{"compound": "beta-ZnP2", "space_group": "P21/c", "method": "r2SCAN meta-GGA", "elastic shear modulus [GPa]": 47, "Young's modulus [GPa]": 117, "experiment": "ZnP2 (P41212): shear modulus 39.3 GPa (single crystal, ultrasonic velocities)"}
{"compound": "AgTeO3", "space_group": "P21/c", "method": "r2SCAN meta-GGA", "elastic shear modulus [GPa]": 24, "Young's modulus [GPa]": 63}